PBE+D3(BJ) run on β-tin-type InSb (space group I-4m2), +1.6% biaxial strain in the (001) plane, other dimensions held finished: calculated band gap = 0.00 eV [experimental value: unstrained InSb (zinc blende, F-43m): band gap = 0.24 eV]
DFT-LDA run on HfSnO4 (space group P-4m2), pressurized to 3 GPa finished: hole mass (harmonic mean over directions) = 1.605 m_e
r2SCAN meta-GGA run on SnWO5 (space group Pmc2_1) finished: electron effective mass = 0.57 m_e
DFT (PBE) run on K2SiO3 (space group C2/c), on the lattice of K2CO3 finished: electron effective mass = 0.54 m_e